With DFT-r2SCAN, we obtain for BaAlF5 (space group Cmcm) a formation energy from the elements of -4.05 eV/atom.
Calculations on K4V5O14 (space group No. 5) with r2SCAN+rVV10 yield a calculated band-gap energy of 0.93 eV.
Calculations on Ir2BeAl (space group No. 225) with DFT-r2SCAN yield a formation energy from the elements of -0.83 eV/atom.
Calculations on ZrTa7WS (space group No. 129) (non-spin-polarized) with DFT-PBE yield a formation energy from the elements of -0.26 eV/atom.
Calculations on GeSiH6Br2 (space group No. 2) with r2SCAN+D4 yield a net magnetization of 0.00 μB/atom.
With DFT-r2SCAN, we obtain for MgCo2Sn (space group I4/mmm) a largest site-resolved magnetic moment of 1.20 Bohr magnetons, a μ0M of 0.00 T, a magnitude of the spin polarization at the Fermi level of 0.0 % and a min(E_non-FM) − EFM of -73.2 meV per magnetic atom.
Calculations on CsPbI3 (space group No. 2) with DFT-HSE06 yield a calculated minimum direct band gap of 3.76 eV.
With DFT-PBE, we obtain for BaPtTe (space group No. 186) a calculated band-gap energy of 0.00 eV.
With DFT-r2SCAN, we obtain for YRh2B2C (space group No. 139) (non-spin-polarized) a formation energy from the elements of -0.67 eV/atom.
With DFT-HSE06, we obtain for Sr3NbN3 (space group Cmcm) a calculated band-gap energy of 1.56 eV.
With DFT-PBE, we obtain for LaFe3Co2 (space group No. 191) a ρ of 7.69 g/cc, a decomposition energy ΔEd (compound minus competing phases) of 91 meV atom⁻¹, an E_coh of 4.82 eV/atom and a DOS at EF of 1.03 per eV per atom.
With DFT-HSE06, we obtain for ilmenite NaSbO3 (space group R-3) a net magnetization of 0.00 μB/atom.
With r2SCAN+U+rVV10, we obtain for Mn4AsBr5 (space group No. 12) a ρ of 4.71 g/cc and a decomposition energy ΔEd (compound minus competing phases) of -34 meV atom⁻¹.
With DFT-r2SCAN, we obtain for Ta3SI7 (space group No. 156) an ε∞ (r2SCAN) of 7.69.
With DFT-PBE, we obtain for BaMg2Bi2 (space group P-3m1) a ρ of 5.75 g/cc, a decomposition energy ΔEd (compound minus competing phases) of -106 meV atom⁻¹ and an E_coh of 2.62 eV/atom. In experiments on BaMg2Bi2 (P-3m1), the density is 5.95 g/cm³ (Al2CaSi2 type, X-ray density).
With DFT-r2SCAN, we obtain for BaSrRu2O6 (space group No. 123) a net magnetization of 0.42 μB/atom.
Calculations on Cs2PdAu2(CN)4 (space group No. 2) with r2SCANh yield a net magnetization of 0.00 μB/atom.
Calculations on double perovskite Ba2ScTaO6 (space group No. 225) (ion: O, by: vacancy, directions: 1) with r2SCAN (on a learned potential's structures, which DFT didn't relax again where its forces were small, with any size correction from that potential's own relaxations) yield an O vacancy migration barrier of 1.30 eV.
Calculations on SrLaNiO4 (space group No. 123) with DFT-r2SCAN yield a volume of 13.0 Å3/atom.
Calculations on La3Ti2N5Cl2 (space group No. 139) with DFT-r2SCAN yield a net magnetization of 0.00 μB/atom.
Calculations on LiMgH4 (space group P4/mmm) with DFT-r2SCAN yield a ρ of 1.21 g/cc, a decomposition energy ΔEd (compound minus competing phases) of 293 meV atom⁻¹, an E_coh of 2.10 eV/atom and a DOS at EF of 0.13 per eV per atom.
With r2SCAN+rVV10, we obtain for NaSn2As2 (space group No. 166) a formation energy from the elements of -0.33 eV/atom.
With DFT-r2SCAN, we obtain for ReNCl2F3 (space group No. 2) a ρ of 3.71 g/cc, a decomposition energy ΔEd (compound minus competing phases) of 49 meV atom⁻¹ and an E_coh of 3.94 eV/atom.
Calculations on Mg3WN4 (space group No. 31) with an optimally tuned hybrid (PBE-based) yield a tuned percentage of short-range HF exchange of 20.5 % and a spread of the Wannier function used for tuning of 1.63 Å².
Calculations on AlOF (space group Pnma) with DFT-HSE06 yield a formation energy from the elements of -3.33 eV/atom.
Calculations on MgCoSi (space group No. 91) with DFT-r2SCAN yield a ρ of 4.61 g/cc, a decomposition energy ΔEd (compound minus competing phases) of 89 meV atom⁻¹, an E_coh of 3.93 eV/atom and a DOS at EF of 0.31 per eV per atom.
With DFT-r2SCAN, we obtain for PbTaSe2 (space group No. 187) a ρ of 9.25 g/cc, a decomposition energy ΔEd (compound minus competing phases) of -19 meV atom⁻¹, an E_coh of 4.72 eV/atom and a DOS at EF of 0.44 per eV per atom.
With DFT-PBE, we obtain for ZnP2O6 (space group No. 98) a volume of 28.5 Å3/atom. Experiment gives ZnP2O6 (C2/c) a volume of 11.31 Å³/atom (diffraction).
With DFT-r2SCAN, we obtain for CuPt2O4 (space group No. 131) a volume of 11.8 Å3/atom.
With r2SCAN+rVV10, we obtain for Cs2PbSn (space group No. 5) a calculated band-gap energy of 1.09 eV.
Calculations on RhVF6 (space group No. 148) with r2SCAN+U yield a formation energy from the elements of -2.50 eV/atom.
Calculations on GaTeI (space group No. 156) with DFT-HSE06 yield a calculated band-gap energy of 1.73 eV.